Calculated properties

With rev-vdW-DF2, we obtain for Sn2PSe2 in R-3m (+0.8% uniaxial strain along [11-20]) a calculated band gap Eg of 0.00 eV.
Calculations on HgSb2SeSCl2 in Cm (-1% biaxial strain in the (100) plane) with HSE06 hybrid DFT (remark: doubtful: two programs disagree under PBEsol) yield a calculated band gap Eg of 1.68 eV.
Calculations on SnGaKS4 in I-4 with HSE06 hybrid DFT yield a calculated band gap Eg of 3.62 eV. As measured, SnGaKS4 (cubic, Pa-3) has a band gap of 2.1 eV.
Calculations on AuW3 in Pm-3n (+1.6% uniaxial strain along [111]) with HSE06 hybrid DFT yield a calculated band gap Eg of 0.00 eV.
With HISS, we obtain for Hf3Ti2S5Se5 in Cm (-3% biaxial strain in the (010) plane, other dimensions held) a calculated band gap Eg of 0.74 eV.
With DD-RSH-CAM, we obtain for Ba2MnB2O6 in C2/m (spins alternating (001) planes) a calculated band gap Eg of 7.11 eV.
Calculations on chalcopyrite MgSiAs2 in I-42d (+1.5% shear strain between [100] and [001]) with GW (G0W0@r2SCAN) yield a calculated band gap Eg of 1.87 eV. In the lab, unstrained MgSiAs2 (I-42d) shows an optical gap of 1.83 eV (at an unstated temperature).
With HSE06 hybrid DFT, we obtain for Li3Ag5 in P4/mmm (-1% biaxial strain in the (110) plane) a calculated band gap Eg of 0.00 eV.
With HSE03, we obtain for Ga4NiFe2Y in R-3m a calculated band gap Eg of 0.00 eV.
Calculations on Cu2ZnI4 in Fmm2 with HSE06 hybrid DFT yield a calculated band gap Eg of 3.07 eV. Experimentally, Cu2ZnI4 (I-42m) has a band gap of 3.1 eV (film, optical absorption).
With WC, we obtain for Ga2NiRh4Cr in P4/mmm a calculated band gap Eg of 0.00 eV.
Calculations on C5H5Cl3Zr in P2_1/m (at 1.5 GPa) with r2SCAN+D3(BJ)-ATM yield a calculated band gap Eg of 3.56 eV.
With r2SCAN meta-GGA, we obtain for SnSiTe3 in P-31m a calculated band gap Eg of 0.00 eV.
Calculations on NiV5 in P6_3/mmc with BLYP yield a calculated band gap Eg of 0.00 eV.
Calculations on SnGeO2 in Pc (+1% biaxial strain in the (010) plane) with rev-vdW-DF2 yield a calculated band gap Eg of 1.75 eV.
Calculations on TiNb2SiC4 in P3m1 with HSEsol+SOC yield a calculated band gap Eg of 0.00 eV.